Computed values

crystal  space group  case  functional  remark  result  lab value
ZrGe3O8  C222, no. 21  -0.5% biaxial strain in the (001) plane  rigid-ion Morse (force field)  -  strain energy E_s 0.557 meV atom⁻¹; average in-plane stress (tensile positive) -1.606 GPa  -
ordered GeS0.5Se0.5  R-3m, no. 166  at 0.5 GPa  DFT-PBEsol  -  unit-cell parameter a 3.846 Å; lattice constant c 18.82 Å; mass density 5.295 g/cc; nearest-neighbor distance averaged over all atoms 2.699 Å  -
SnO2  P3_121, no. 152  -  DFT-PBE  -  average volume per atom 18 A^3/atom  SnO2 (P42/mnm): volume = 11.97 Å³/atom (diffraction)
HfGeZr2O8  P1, no. 1  -0.75% uniaxial strain along [100]  DFT-PBE  -  average volume per atom 12 A^3/atom  -
Al3In3PAs5  Cm, no. 8  -4.5% uniaxial strain along [001]  PET-MAD-S 1.6 (machine-learned potential)  -  strain energy E_s 14.88 meV atom⁻¹; uniaxial stress (+ tensile, − compressive) -4.283 GPa  -
KNaSbNbO6  F-43m, no. 216  -1.5% biaxial strain in the (110) plane  PET-OMAD-S (machine-learned potential)  -  average volume per atom 12 A^3/atom  -
GaSbSe3  -  2D form  optB86b-vdW  -  harmonic mean of the directional hole effective masses 0.418 m₀  -
Ni2Co2Ti3Si5  Pmm2, no. 25  +1% biaxial strain in the (001) plane  DFT-PBE  -  longest Ti–X distance (X = first-shell neighbor) 3.009 Å; out-of-plane strain normal to (001) -0.938 %  -
ReMoS2Se2  P-6m2, no. 187  +1.2% biaxial strain in the (0001) plane  PBE+D3(BJ)  -  average volume per atom 18 A^3/atom  -
Si2P2O  Cmc2_1, no. 36  -  DFT-PBE  -  average volume per atom 19 A^3/atom  -
Hg2O  Pn-3m, no. 224  -  PBE+D3(BJ)  doubtful  electronic density of states near the Fermi level (within about 0.2 eV) 0.224 states/eV per atom  -
cubic Gd2Ge2O7  -  -  PBE+U  -  average volume per atom 12 A^3/atom  Gd2Ge2O7 (P1): volume = 13.02 Å³/atom (diffraction)
Ti5ZrN6  C2/m, no. 12  +2.4% uniaxial strain along [010]  DFT-r2SCAN  -  electronic density of states near the Fermi level (within about 0.4 eV) 0.395 states/eV per atom  -
Fe15Mo2Nd2  R-3m, no. 166  -  DFT-PBE  -  average volume per atom 14 A^3/atom  -
NbZr2TiSi4  Pmm2, no. 25  -  DFT-PBEsol  -  average volume per atom 16 A^3/atom  -
α-Mg3Bi2  P-3m1  -  WC  -  average volume per atom 28 A^3/atom  -
Sn2GeSi3N8  Pm, no. 6  +1.5% shear strain between [010] and [100]  DFT-PBE  -  nearest-neighbor distance averaged over all atoms 1.799 Å; shortest N nearest-neighbour distance 1.731 Å; longest N–X distance (X = first-shell neighbor) 2.058 Å  -
Fe3RuC4  R3, no. 146  +2.25% shear strain between [11-20] and [1-100]  DFT-PBEsol  -  strain energy E_s 1.930 meV atom⁻¹; shear component of the stress tensor 3.106 GPa  -
InGaPAs  P3m1  -0.5% biaxial strain in the (11-20) plane  DFT-PBEsol  -  min. optical phonon freq. at Γ (imag. as negative) 50.59 cm^-1  -
half-Heusler MnIrSb  -  +1.5% biaxial strain in the (111) plane  WC  -  electronic density of states near the Fermi level (within about 0.2 eV) 0.451 states/eV per atom; mean Fermi velocity ⟨v_F⟩ 4.161 10⁵ m/s; DOS spin polarization near E_F 62.47 %; maximum local spin moment 3.173 μB  -
rock-salt SrSe  Fm-3m, no. 225  -  DFT-r2SCAN  -  theoretical E_g^dir 3.271 eV  smallest direct gap = 4.47 eV (single crystal, optical spectra)
Hf2PbSiO8  Pm, no. 6  -  PBE0  -  theoretical band-gap energy 3.7 eV  -
RuWO4  Cmmm, no. 65  -2% biaxial strain in the (010) plane  DFT-PBEsol  -  theoretical band-gap energy 0.0 eV  -
Al2B2N3Sb  P-6m2, no. 187  -  optB88-vdW  -  electronic density of states near the Fermi level (within about 0.2 eV) 0.504 states/eV per atom  -